DFT results

## chalcopyrite CuGaTe₂ (I4̄2d, no. 122)
PET-OMAD-S (machine-learned potential) results
isotropic shear modulus μ (Hill approximation): 22.43 GPa
polycrystalline Young's modulus (Hill): 58.99 GPa
C11: 71.36 GPa
C12: 44.30 GPa
C13: 43.94 GPa
C33: 71.36 GPa
experiment: Young's modulus = 60.4 GPa (chalcopyrite, ultrasound)

## YScGaN₃ (P3m1, no. 156)
DFT (PBE) results
remark: doubtful: it includes the strain energy of another functional's geometry
formation energy per atom: -1.16 eV atom⁻¹

## Ca₄ZnO₅ (I4/mmm, no. 139), +1.6% strain along [001], no Poisson relaxation
DFT (PBE) results
conduction-band effective mass: 0.45 m_e

## Ga₂SeS, 2D sheet
r2SCAN meta-GGA results
remark: doubtful
ionization potential: 6.37 eV

## HgZn₂Sn₃P₆ (P4̄m2, no. 115), +3% biaxial strain parallel to (001)
DFT (PBE) results
mean atomic volume: 24.9 Å^3/atom

## ReRhPdSn (F4̄3m, no. 216), at 15 GPa
DFT (PBEsol) results
D(E) averaged from about 0.2 eV below to about 0.2 eV above EF: 1.054 states/eV per atom
⟨vF⟩: 2.632 10⁵ m/s

## In2SeS (R3m)
PBE+D3 results
remark: without LO-TO splitting
top zone-centre optical mode: 262 1/cm

## WMoZn₁₂ (R3̄m, no. 166), -3% biaxial strain parallel to (0001)
MACE-MPA-0 (machine-learned potential) results
energy relative to the unstrained structure: 26.62 meV/atom
direction-averaged in-plane stress σip (positive for tension): -9.248 GPa

## Zn₂SSe (R3m, no. 160)
DFT (PBEsol) results
minimum optical phonon frequency ω_min at the Γ point (imaginary modes negative): 60.86 1/cm
mean high-frequency relative permittivity: 6.717
directionally averaged long-wavelength refractive index: 2.592

## ScZn₂Te₃F (P6̄m2, no. 187)
DFT (PBE) results
D(E) averaged from about 0.2 eV below to about 0.2 eV above EF: 0.128 states/eV per atom

## Pb₂Ge₅Si₅ (P3m1, no. 156)
DFT (PBE) results
D(E) averaged from about 0.4 eV below to about 0.4 eV above EF: 0.123 states/eV per atom

## MnFe₂Pd₄Pt₅ (Pmm2, no. 25), constrained to the MnFe₂Pd₄Ni₅ lattice
DFT (PBEsol) results
D(E) averaged from about 0.4 eV below to about 0.4 eV above EF: 0.915 states/eV per atom
DOS spin polarization near EF: -20.56 %
largest local magnetic moment (spin contribution): 3.512 μ_B

## BaPbS2 (R-3m), -3% uniaxial strain along [11-20]
GW (G0W0 from PBE) results
calculated band gap: 2.50 eV

## TaNb (P4/nmm, no. 129), ordered P4/nmm structure with 50% unlike-atom pairs
revPBE results
remark: doubtful: it includes the strain energy of another functional's geometry
energy measured from that of the P4/nmm ordering with an unlike-pair fraction of 25%: -3.107 meV/atom

## NbW₂MoS₈ (Pmm2, no. 25)
DFT-LDA results
formation energy per atom: -1.19 eV atom⁻¹

## ZrWO₅ (Pm, no. 6)
PET-MAD-S 1.6 (machine-learned potential) results
mean atomic volume: 13.6 Å^3/atom

## Mg₅Zn₂O₇ (C2/m, no. 12), uniaxial strain ε = +1.5% along [010]
DFT (PBEsol) results
static εr: 14.3

## Li₂HfWO₆ (R3, no. 146), uniaxial strain ε = -3% along [0001]
PW91 results
calculated direct band gap: 3.161 eV

## alpha-quartz SiO₂, +2.4% biaxial strain parallel to (101̄0)
vdW-DF-cx results
mean atomic volume: 12.2 Å^3/atom
experiment: unstrained SiO2 (P3221): volume = 12.55 Å³/atom (diffraction)

## ReSeTe, 2D sheet
PW91 results
remark: doubtful
work function φ: 3.55 eV

## CoCu₃ (Pmmm, no. 47), +2% biaxial strain parallel to (001)
SevenNet-l3i5 (machine-learned potential) results
mean atomic volume: 11.9 Å^3/atom

## LiHNb₂O₆ (R3, no. 146)
DFT (PBE) results
mean atomic volume: 10.0 Å^3/atom

## ScNbC₂ (R3̄m, no. 166)
MACE-MPA-0 (machine-learned potential) results
minimum optical phonon frequency ω_min at the Γ point (imaginary modes negative): 171.5 1/cm

## ZrSSe, sheet
DFT (PBE) results
⟨dNN⟩: 2.616 Å
out-of-plane distance between the outermost atoms: 3.028 Å
unit cell dimension a: 3.742 Å
mean Zr-site bond distance (CN = 6): 2.640 Å